LDA gives cubic AuGe$_2$ (space group Fm$\bar{3}$m) a volume of 20 Å³ per atom. PET-MAD-S 1.6 (machine-learned potential) predicts that hexagonal Ag$_3$Pd (space group P$\bar{6}$m2) has a volume of 17 Å³ per atom. rev-vdW-DF2 predicts that orthorhombic TiMnS$_2$Br$_2$ (space group Pmm2) has a volume of 22 Å³ per atom. PBE predicts that orthorhombic AlSc$_2$YN$_4$ (space group Cmmm) has a volume of 12 Å³ per atom. PET-OMat-S (machine-learned potential) gives orthorhombic TiHfGe$_2$Si$_2$ (space group F222) a volume of 16 Å³ per atom. Experiment gives ZnS (R3m) a volume of 19.85 Å³/atom (15-layer polytype, diffraction). PET-OMAD-S (machine-learned potential) predicts that 15R-ZnS has a volume of 19 Å³ per atom. As measured, Al2Th (P6/mmm) has a volume of 23.13 Å³/atom (diffraction). r2SCAN+rVV10 gives AlB2-type Al$_2$Th a volume of 23 Å³ per atom. r2SCAN predicts that tetragonal Nb$_4$SiCN$_2$ (space group I4/mmm) has a volume of 12 Å³ per atom. PBEsol predicts that tetragonal LiNaH$_2$ (space group P4/mmm) has a volume of 11 Å³ per atom. MACE-MPA-0 (machine-learned potential) predicts that tetragonal AgSr$_2$O$_4$ (space group I4/mmm) has a volume of 15 Å³ per atom. In experiments on ZrO2 (P21/c), the volume is 11.88 Å³/atom (diffraction). PET-OMAD-S (machine-learned potential) predicts that monoclinic ZrO$_2$ has a volume of 12 Å³ per atom. PET-OMat-S (machine-learned potential) gives rhombohedral Al$_4$RhCo (space group R$\bar{3}$m) a volume of 16 Å³ per atom. PBEsol predicts that Mg3Sn (space group P63/mmc) has a volume of 22 Å³ per atom. PBEsol gives triclinic WTa$_2$HfO$_8$ (space group P$\bar{1}$) a volume of 12 Å³ per atom. SevenNet-l3i5+D3(BJ) (machine-learned potential) predicts that monoclinic Al$_2$GaP$_3$ (space group Cc) has a volume of 20 Å³ per atom. PET-MAD-S 1.6 (machine-learned potential) predicts that Al5PAs4 (space group R3m) has a volume of 22 Å³ per atom. PBE gives monoclinic GeSiN$_2$O (space group Cm) a volume of 13 Å³ per atom. LDA gives SnSi (space group F-43m) a volume of 27 Å³ per atom. PBEsol gives La3Pb7 (space group Cmmm) a volume of 30 Å³ per atom. Measurements on RhTe2 (Pa-3) find a volume of 22.27 Å³/atom (diffraction). PBEsol gives CdI2-type RhTe$_2$ a volume of 23 Å³ per atom. PBEsol predicts that trigonal BiSbTe (space group P3m1) has a volume of 32 Å³ per atom. In experiments on MnS2 (Pa-3), the volume is 18.76 Å³/atom (diffraction). PBEsol gives cubic MnS$_2$ (space group Fd$\bar{3}$m) a volume of 17 Å³ per atom. LDA gives orthorhombic Al$_2$CuCo (space group Cmmm) a volume of 14 Å³ per atom. PBE+D3(BJ) gives trigonal Sn$_2$SeS$_3$ (space group P$\bar{3}$m1) a volume of 23 Å³ per atom.